r²SCAN+U run on Sc2V9O12 (P-3m1) finished: largest local moment = 2.20 Bohr magnetons, saturation magnetisation μ_0M_s = 0.00 T, ferromagnetic stabilization energy relative to the lowest competing magnetic order = -245 meV per magnetic atom
r2SCAN run on LaTi4Sb12 (Im-3) (remark: the magnetic order is undecided) finished: largest local moment = 0.17 Bohr magnetons, saturation magnetisation μ_0M_s = 0.02 T, magnitude of the spin polarisation of the Fermi-level density of states = 27 %, ferromagnetic stabilization energy relative to the lowest competing magnetic order = 1 meV per magnetic atom
r2SCAN run on FeCo2Pt3 (Cmmm) finished: largest local moment = 3.38 Bohr magnetons, saturation magnetisation μ_0M_s = 1.21 T, magnitude of the spin polarisation of the Fermi-level density of states = 56 %, ferromagnetic stabilization energy relative to the lowest competing magnetic order = 9 meV per magnetic atom
PBEsol run on Ti3NbCo8Al4 (Pm-3m, No. 221) finished: largest local moment = 0.69 Bohr magnetons, saturation magnetisation μ_0M_s = 0.30 T, magnitude of the spin polarisation of the Fermi-level density of states = 78 %, ferromagnetic stabilization energy relative to the lowest competing magnetic order = 19 meV per magnetic atom
r²SCAN+rVV10 run on Fe4VSe5 (P2_1/m, No. 11) finished: largest local moment = 3.14 Bohr magnetons, saturation magnetisation μ_0M_s = 0.00 T, ferromagnetic stabilization energy relative to the lowest competing magnetic order = -242 meV per magnetic atom
r²SCAN+U run on HfTi3O5 (P-1, No. 2) finished: largest local moment = 0.87 Bohr magnetons, saturation magnetisation μ_0M_s = 0.00 T
r2SCAN run on MgTi4Mn2 (R-3m, No. 166) finished: largest local moment = 3.84 Bohr magnetons, saturation magnetisation μ_0M_s = 0.00 T, magnitude of the spin polarisation of the Fermi-level density of states = 0.00 %, ferromagnetic stabilization energy relative to the lowest competing magnetic order = -96 meV per magnetic atom
HSE06 run on Cu5FeO4 (C2, No. 5) finished: largest local moment = 3.68 Bohr magnetons, saturation magnetisation μ_0M_s = 0.00 T, ferromagnetic stabilization energy relative to the lowest competing magnetic order = -266 meV per magnetic atom
PBEsol run on LiV3Mo6N12 (P2_1/c, No. 14) finished: largest local moment = 0.86 Bohr magnetons, saturation magnetisation μ_0M_s = 0.10 T, magnitude of the spin polarisation of the Fermi-level density of states = 82 %, ferromagnetic stabilization energy relative to the lowest competing magnetic order = 25 meV per magnetic atom
r²SCAN+rVV10 run on PtWCl6 (P-3, No. 147) (remark: the magnetic order is undecided) finished: largest local moment = 0.59 Bohr magnetons, saturation magnetisation μ_0M_s = 0.02 T, magnitude of the spin polarisation of the Fermi-level density of states = 64 %, ferromagnetic stabilization energy relative to the lowest competing magnetic order = 0.0 meV per magnetic atom
r²SCAN+U run on Sc2GaTiO6 (P1, No. 1) (remark: the magnetic order is undecided) finished: largest local moment = 0.68 Bohr magnetons, saturation magnetisation μ_0M_s = 0.03 T, ferromagnetic stabilization energy relative to the lowest competing magnetic order = 0.0 meV per magnetic atom
r2SCAN run on Sc8FeRu3Cd4 (Pm-3m, No. 221) finished: largest local moment = 0.94 Bohr magnetons, saturation magnetisation μ_0M_s = 0.00 T, magnitude of the spin polarisation of the Fermi-level density of states = 0.00 %, ferromagnetic stabilization energy relative to the lowest competing magnetic order = -11 meV per magnetic atom
r²SCAN+rVV10 run on K2NbSe3 (C2/m) (remark: the magnetic order is undecided) finished: largest local moment = 0.81 Bohr magnetons, saturation magnetisation μ_0M_s = 0.07 T, magnitude of the spin polarisation of the Fermi-level density of states = 100 %, ferromagnetic stabilization energy relative to the lowest competing magnetic order = 3 meV per magnetic atom
r2SCAN run on half-Heusler MnNiSb finished: largest local moment = 3.88 Bohr magnetons, saturation magnetisation μ_0M_s = 0.93 T, magnitude of the spin polarisation of the Fermi-level density of states = 56 %, ferromagnetic stabilization energy relative to the lowest competing magnetic order = 162.5 meV per magnetic atom; vs experiment: ordered moment = 3.85 μB (for Mn, XMCD sum rules), saturation magnetisation = 0.84 T (cubic, 298 K)
r2SCAN run on BaNiC (R-3m, No. 166) finished: largest local moment = 0.83 Bohr magnetons, magnitude of the spin polarisation of the Fermi-level density of states = 4 %
r2SCAN run on HfV (R-3m) finished: largest local moment = 1.05 Bohr magnetons, saturation magnetisation μ_0M_s = 0.05 T, magnitude of the spin polarisation of the Fermi-level density of states = 3 %
r²SCAN+U run on Ni3GeO5 (P2_1/c, No. 14) finished: largest local moment = 1.68 Bohr magnetons, saturation magnetisation μ_0M_s = 0.00 T, ferromagnetic stabilization energy relative to the lowest competing magnetic order = -44 meV per magnetic atom
r²SCAN+rVV10 run on Cu4CrSe5 (P-3m1, No. 164) (remark: the magnetic order is undecided) finished: largest local moment = 2.90 Bohr magnetons, saturation magnetisation μ_0M_s = 0.15 T, magnitude of the spin polarisation of the Fermi-level density of states = 10 %, ferromagnetic stabilization energy relative to the lowest competing magnetic order = 0.0 meV per magnetic atom
r2SCAN run on NaSrNbVO6 (Fdd2, No. 43) finished: largest local moment = 0.68 Bohr magnetons, saturation magnetisation μ_0M_s = 0.00 T, ferromagnetic stabilization energy relative to the lowest competing magnetic order = -4 meV per magnetic atom
r²SCAN+U run on Mn2AlO2F3 (Cc) finished: largest local moment = 4.16 Bohr magnetons, saturation magnetisation μ_0M_s = 0.00 T, ferromagnetic stabilization energy relative to the lowest competing magnetic order = -21 meV per magnetic atom
r²SCAN+rVV10 run on GaCrMoTe4 (P3m1, No. 156) (remark: the magnetic order is undecided) finished: largest local moment = 3.87 Bohr magnetons, saturation magnetisation μ_0M_s = 0.21 T, magnitude of the spin polarisation of the Fermi-level density of states = 82 %, ferromagnetic stabilization energy relative to the lowest competing magnetic order = 0.0 meV per magnetic atom
r²SCAN+U run on VAs2O6 (P21) finished: largest local moment = 1.49 Bohr magnetons, saturation magnetisation μ_0M_s = 0.00 T, ferromagnetic stabilization energy relative to the lowest competing magnetic order = -22 meV per magnetic atom
r²SCAN+U run on Ru2VO6 (P42/mnm) (remark: the magnetic order is undecided) finished: largest local moment = 0.93 Bohr magnetons, saturation magnetisation μ_0M_s = 0.13 T, magnitude of the spin polarisation of the Fermi-level density of states = 69 %, ferromagnetic stabilization energy relative to the lowest competing magnetic order = -97.4 meV per magnetic atom
r2SCAN run on BaMn4F11 (P21) finished: largest local moment = 4.19 Bohr magnetons, saturation magnetisation μ_0M_s = 0.00 T, ferromagnetic stabilization energy relative to the lowest competing magnetic order = -11 meV per magnetic atom
r²SCAN+rVV10 run on TiAgAu2P5 (Pmmm, No. 47) (remark: the magnetic order is undecided) finished: largest local moment = 0.23 Bohr magnetons, saturation magnetisation μ_0M_s = 0.02 T, magnitude of the spin polarisation of the Fermi-level density of states = 21 %, ferromagnetic stabilization energy relative to the lowest competing magnetic order = 0.0 meV per magnetic atom
r²SCAN+U+rVV10 run on Ni18O17(OH)2 (R-3m, No. 166) finished: largest local moment = 1.67 Bohr magnetons, saturation magnetisation μ_0M_s = 0.00 T, ferromagnetic stabilization energy relative to the lowest competing magnetic order = -106 meV per magnetic atom
r²SCAN+U+rVV10 run on Ga2TiO4Se (I222, No. 23) finished: largest local moment = 0.64 Bohr magnetons, saturation magnetisation μ_0M_s = 0.00 T, ferromagnetic stabilization energy relative to the lowest competing magnetic order = -9 meV per magnetic atom
r²SCAN+U+rVV10 run on MnRhO2(SeO3) (Pmma) finished: largest local moment = 3.44 Bohr magnetons, saturation magnetisation μ_0M_s = 0.36 T, magnitude of the spin polarisation of the Fermi-level density of states = 68 %, ferromagnetic stabilization energy relative to the lowest competing magnetic order = 15 meV per magnetic atom
r²SCAN+U run on ilmenite-type manganese(II) titanate finished: largest local moment = 4.16 Bohr magnetons, saturation magnetisation μ_0M_s = 0.00 T, ferromagnetic stabilization energy relative to the lowest competing magnetic order = -29 meV per magnetic atom; vs experiment: ordered moment = 4.55 μB (trigonal, for Mn, 4.2 K)
r²SCAN+U run on NiCr2ZrO6 (R3, No. 146) finished: largest local moment = 2.44 Bohr magnetons, saturation magnetisation μ_0M_s = 0.44 T, ferromagnetic stabilization energy relative to the lowest competing magnetic order = -45 meV per magnetic atom
r2SCAN run on TaV2Al (Fm-3m, No. 225) finished: largest local moment = 2.08 Bohr magnetons, saturation magnetisation μ_0M_s = 0.00 T, ferromagnetic stabilization energy relative to the lowest competing magnetic order = -378.6 meV per magnetic atom
HSE06+D3 run on Ag2ZnCoS3 (Cc) finished: largest local moment = 2.45 Bohr magnetons, saturation magnetisation μ_0M_s = 0.00 T, ferromagnetic stabilization energy relative to the lowest competing magnetic order = -24 meV per magnetic atom